Calculated properties

Q: What does GAM give for MnNi2Zn4 in No. 166?
A: The total magnetic moment per atom is 0.7 μ_B/atom.

Task: estimate the DFT-PBEsol result for Mg2ZrTaN4 in P2/m.
Answer: frequency of the lowest Γ-point optical mode (negative values denote imaginary frequencies) 130.0 cm⁻¹

Task: estimate the DFT-PBEsol result for BeZn4Se5 in I-4m2.
Answer: frequency of the lowest Γ-point optical mode (negative values denote imaginary frequencies) 54.41 cm⁻¹, average high-frequency dielectric constant 7.106, directionally averaged lattice thermal conductivity κ_L at 300 K 13.05 W/(m K), lattice thermal conductivity perpendicular to the c axis at 300 K 14.51 W/(m K), directionally averaged lattice thermal conductivity at 300 K without isotope scattering 13.69 W/(m K) and long-wavelength index of refraction (isotropic average) 2.666

Q: What does DFT (LDA) give for Al2Ru3Ta in No. 65?
A: The calculated E_gap is 0.0 eV.

Task: estimate the DFT-r2SCAN result for orthorhombic AgAlO2 (uniaxial strain ∥ [001]: +4.5%, transverse dimensions constant).
Answer: average nearest-neighbor distance 1.933 angstrom, minimum first-shell coordination distance d_min of O 1.774 angstrom and maximum distance from O to its first-shell neighbors 1.786 angstrom

Task: estimate the DFT-PBEsol result for Ge2Hf in No. 180 (same cell size and shape as TaGe2).
Answer: frequency of the lowest Γ-point optical mode (negative values denote imaginary frequencies) 86.73 cm⁻¹

Task: estimate the DFT-HSE06 result for AsB2NbTa2 in No. 38.
Answer: heat of formation -0.1 eV per atom

Task: estimate the r2SCAN+D3(BJ) result for Hf2PtSSe3Te2 in No. 8.
Answer: heat of formation -1.0 eV per atom

Task: estimate the DFT-r2SCAN result for ZrV2Nb3 in Imm2.
Answer: density of states N(E) averaged over approximately E_F ± 0.4 eV 1.349 states/eV per atom and enthalpy of mixing ΔH_mix from the Fd-3m end members VNb and ZrNb 26.88 meV/atom

Q: What does TM give for AsBi2SbY4 in No. 10 (same cell size and shape as Sc4AsSbBi2)?
A: The density of states N(E) averaged over approximately E_F ± 0.2 eV is 0.158 states/eV per atom.

Task: estimate the DFT-r2SCAN result for CdMgO2 in No. 160.
Answer: volume 14 Å³ per atom

Task: estimate the HSE06+BSE result for InAlO3 in R-3 (on the lattice of GaAlO3).
Answer: refractive index at 589 nm including excitonic effects 1.961

Q: What does DFT-r2SCAN give for O2TiZr in No. 150?
A: The density of states N(E) averaged over approximately E_F ± 0.4 eV is 0.140 states/eV per atom, the frequency of the highest optical mode at Γ in the computed cell is 591.6 cm⁻¹ and the enthalpy of mixing ΔH_mix from the P-62m end members TiO and ZrO is 41.02 meV/atom.

Task: estimate the DFT-r2SCAN result for Ag2In2S3Se in No. 5.
Answer: volume 25 Å³ per atom

Q: What does DFT-PBEsol give for cubic Laves phase Cr2Ti ([111] axis strained uniaxially by +1%) (remark: without LO-TO splitting)?
A: The highest-frequency Γ mode without LO–TO splitting is 422 cm⁻¹.

Q: What does DFT-HSE06 give for Al2N4SiZn in No. 121 (same cell size and shape as ZnAl2GeN4) (remark: without LO-TO splitting)?
A: The highest-frequency Γ mode without LO–TO splitting is 787 cm⁻¹.

Task: estimate the MACE-MPA-0 (machine-learned potential) result for GaMg3 in No. 139.
Answer: volume 21 Å³ per atom

Q: What does DFT-r2SCAN give for AgAlMg2Te4 in No. 121?
A: The volume is 32 Å³ per atom.

Task: estimate the DFT-PBEsol result for Be2Cd3SSe4 in No. 160 (remark: without LO-TO splitting).
Answer: highest-frequency Γ mode without LO–TO splitting 544 cm⁻¹

Task: estimate the DFT-HSE06 result for FeAl in Imma (at 2 GPa) (remark: doubtful: it relaxed to a cell whose proportions differ from the given one's by over 8%; without LO-TO splitting).
Answer: highest-frequency Γ mode without LO–TO splitting 378 cm⁻¹

Task: estimate the DFT (LDA) result for Al2GeSiTe6 in No. 8.
Answer: conduction-band effective mass 0.37 m₀

Q: What does DFT-PBEsol give for MnNi in No. 65 (remark: doubtful)?
A: The frequency of the lowest Γ-point optical mode (negative values denote imaginary frequencies) is 162.2 cm⁻¹.

Q: What does DFT (LDA) give for CuNNb3 in No. 221 (same cell size and shape as Nb3AuN)?
A: The density of states N(E) averaged over approximately E_F ± 0.2 eV is 0.888 states/eV per atom.

Q: What does DFT-r2SCAN give for wurtzite CdTe in No. 186 (+3% shear deformation between [11-20] and [1-100])?
A: The calculated E_gap is 1.1 eV.
In the lab, CdTe (P63mc) shows a band gap of 1.47 eV (film, UV-Vis absorption).